Compound & Symmetry & Case & Theory & Result & measured \\
\hline
SiO$_{2}$ & P6$_{3}$22 & uniaxial [0001] strain of +2.4% & r2SCAN meta-GGA & computed lowest direct band-gap energy E$_{dir}$ 6.196 eV & unstrained SiO2 (P42/mnm): optical gap 8.75 eV (single crystal, 290 K, optical absorption threshold) \\
Sr2La2Ag2SeS5 & Cm & - & DFT-LDA & computed lowest direct band-gap energy E$_{dir}$ 1.048 eV & - \\
ZnHgTe$_{2}$ & P3m1 & biaxially strained by -1.5% in the (11$\bar{2}$0) plane & HSE06 hybrid DFT & computed lowest direct band-gap energy E$_{dir}$ 0.747 eV; strain energy per atom 3.614 meV per atom; avg. in-plane stress (+ = tension) -1.139 GPa & - \\
HfSnS$_{4}$ & I$\bar{4}$ & - & HSE06 hybrid DFT & computed lowest direct band-gap energy E$_{dir}$ 2.725 eV & - \\